DFT results

| crystal | symmetry | case | theory | remark | result | experiment |
|---|---|---|---|---|---|---|
| cubic perovskite BaNbO3 | - | - | DFT-r2SCAN | - | transparency bandwidth above the lowest plasmon energy 0.57 eV; bandwidth of hyperbolic dispersion 0.00 eV; chroma √(a*² + b*²) 77; lightness index L* 49; a* 69; CIELAB b* 33 | - |
| Ge3P4 | P-43m, No. 215 | temperature: 800, grain: 20 | Boltzmann equation in the hybrid HSE06 | - | direction-averaged lattice thermal conductivity κ_lat at 800 K from the HSE06 phonon BTE 8.58 W/mK; phonon thermal conductivity κ_ph in the direction where it is lowest, from the Boltzmann equation with HSE06 at 800 K 8.58 W/mK; ratio of maximum to minimum directional lattice thermal conductivity at 800 K from the Boltzmann transport equation with HSE06 1.00; mean frequency-normalised phonon linewidth at 800 K from HSE06 Boltzmann transport 1.05 %; relative coherence contribution to the lattice thermal conductivity at 800 K (BTE, HSE06) 1.86 %; HSE06 mean phonon thermal conductivity κ_ph from the Boltzmann transport equation at 800 K and 20 nm grain size 3.44 W/mK | - |
| Zr4SiC3 | P63/mmc, No. 194 | - | DFT-r2SCAN | - | relative spread of the superconducting gap over the Fermi surface (r2SCAN, with any SOC correction) 87 %; r2SCAN London penetration depth λ_L in the clean limit, including any SOC correction 57 nm; ξ_0 (clean limit, r2SCAN + any SOC correction) 476 nm; λ_ep⟨(ħω)²⟩ in r²SCAN, including any correction for spin–orbit coupling 578 meV²; r2SCAN logarithmically averaged phonon energy ħω_log, with the spin-orbit coupling correction if any 20.6 meV | - |
| strontium platinum arsenide Sr3Pt4As4 | Immm, No. 71 | - | DFT-r2SCAN | - | ΔE_f -0.99 eV atom⁻¹ | - |
| Hg3WO6 | P-1 | - | DFT-HSE06 | - | calculated minimum vertical gap between the valence and conduction bands 2.67 eV | - |
| CuAu2SbTe4 | I-42m | - | r²SCAN+rVV10 | - | shear modulus 13 GPa; elastic modulus (E) 35 GPa | - |
| niobium molybdenum sulfide NbMoS4 | R3m, No. 160 | - | DFT-r2SCAN | - | lowest principal plasma energy 1.15 eV; ratio of the two largest principal plasma energies (smaller/larger) 1; flat-surface absorptance averaged over the solar spectrum 66 %; visible light transmission (VLT) at 10 nm film thickness 46 %; −Re(ε)/Im(ε) at a wavelength of 633 nm 0.00; power reflection coefficient at 633 nm 33 % | - |
| Ti4GaC2 | Cmcm | - | phonons alone in r²SCAN, at 300 K | - | mean free path of conduction electrons at room temperature with the r2SCAN meta-GGA 5.1 nm | - |
| strontium gallium telluride SrGa2Te4 | Cccm, No. 66 | - | DD-r²SCANH with spin-orbit coupling | - | DD-r²SCANH direct–fundamental gap difference E_g,dir − E_g 0.24 eV | - |
| GdPb intermetallic | P4/mmm, No. 123 | (211) surface plane | DFT-r2SCAN | - | E_surf 0.80 J m-2 | - |
| GeSi7O16 | P3121 | - | a fit to the RPA's screening (on r²SCAN's bands) | - | screening parameter 1.37 Å⁻¹ | - |
| Na7SbO6 | R3, No. 146 | - | r²SCANh | - | calculated E_g 3.43 eV | - |
| yttrium magnesium oxide YMg2O3 | Immm, No. 71 | - | DFT-r2SCAN | - | V/N 11.3 Å³/atom | - |
| cadmium zinc telluride Cd3ZnTe4 | I-42m, No. 121 | - | HSE06+D3 | - | calculated E_g 1.83 eV | - |
| HfTiN2 | P63/mmc | temperature: 300, grain: 20 | DFT-HSE06 | without scattering by electrons; metallic, and in good metals electrons carry most of the heat; the lattice part leaves out scattering by electrons, so may be too high | BTE-calculated κ_latt in the direction of easiest heat flow at room temperature (DFT-HSE06) 45.93 W/mK; directionally averaged lattice thermal conductivity κ_L of the isotopically pure crystal at room temperature from the HSE06 phonon BTE 41.89 W/mK; κ_ph(300 K) along a from HSE06 Boltzmann transport calculations 45.93 W/mK; b-axis lattice thermal conductivity at room temperature (HSE06, phonon BTE) 45.93 W/mK; BTE-predicted c-direction phonon thermal conductivity κ_ph at room temperature in HSE06 25.73 W/mK | - |
| La3Cu2 intermetallic | R-3, No. 148 | (11-20) surface plane | DFT-r2SCAN | - | E_vac − E_F 2.71 eV | - |
| cubic cadmium fluoride | - | (110) surface plane | DFT-r2SCAN | - | E_surf 0.62 J m-2 | - |
| Sc2Cu5Ga3 | Cmc21 | (041) surface | DFT-r2SCAN | - | E_surf 1.56 J m-2 | - |
| B6As (boron subarsenide) | R-3m, No. 166 | - | DFT-r2SCAN | - | κ_lat along the a axis at room temperature from the phonon Boltzmann equation in r2SCAN 147.90 W/mK; phonon thermal conductivity along b at room temperature from r²SCAN Boltzmann transport calculations 147.90 W/mK; lattice thermal conductivity κ_L in the c direction at room temperature from the phonon BTE with the r2SCAN functional 121.77 W/mK; cutoff MFP giving half of the total lattice thermal conductivity at room temperature by the BTE with the r2SCAN meta-GGA 546.3 nm; mean κ_lat at room temperature with no phonon–isotope scattering (r2SCAN phonon BTE) 150.35 W/mK; four-phonon scattering fraction for heat-carrying modes at room temperature from the Boltzmann transport equation with r2SCAN 1.0 % | thermal conductivity = 1.2 W/(cm K) (single crystal, 298 K), thermal conductivity = 1.2 W/(cm K) (rhombohedral) |
| chalcopyrite CdSiAs2 | I-42d | temperature: 600, bands: hse06, doping: 20 | r²SCAN's bands fitted to HSE06's (with spin-orbit coupling) | - | band gap (+) or band overlap (−) of the band structure used, in HSE06 with SOC 1.64 eV | - |
| ErAu2In | Fm-3m | - | DFT-r2SCAN | - | V/N 20.5 Å³/atom | volume = 20.21 Å³/atom (diffraction) |
| magnesium zinc oxide MgZnO2 | P3m1, No. 156 | - | DFT-r2SCAN | - | κ_lat along the a axis at room temperature from the phonon Boltzmann equation in r2SCAN 51.44 W/mK; phonon thermal conductivity along b at room temperature from r²SCAN Boltzmann transport calculations 51.44 W/mK; lattice thermal conductivity κ_L in the c direction at room temperature from the phonon BTE with the r2SCAN functional 36.13 W/mK; cutoff MFP giving half of the total lattice thermal conductivity at room temperature by the BTE with the r2SCAN meta-GGA 85.6 nm; mean κ_lat at room temperature with no phonon–isotope scattering (r2SCAN phonon BTE) 50.48 W/mK; four-phonon scattering fraction for heat-carrying modes at room temperature from the Boltzmann transport equation with r2SCAN 7.0 % | - |
| barium tin oxide BaSn3O4 | P-62c, No. 190 | - | DFT-HSE06 | - | ΔE_f -1.69 eV atom⁻¹ | - |
| LiSi2P3 | Cmc21 | donors: 10, acceptors: 10, bias: 0.3 | HSE06 with spin-orbit coupling, on the junction's k-mesh | - | calculated E_g of the junction material (with SOC) 2.11 eV | - |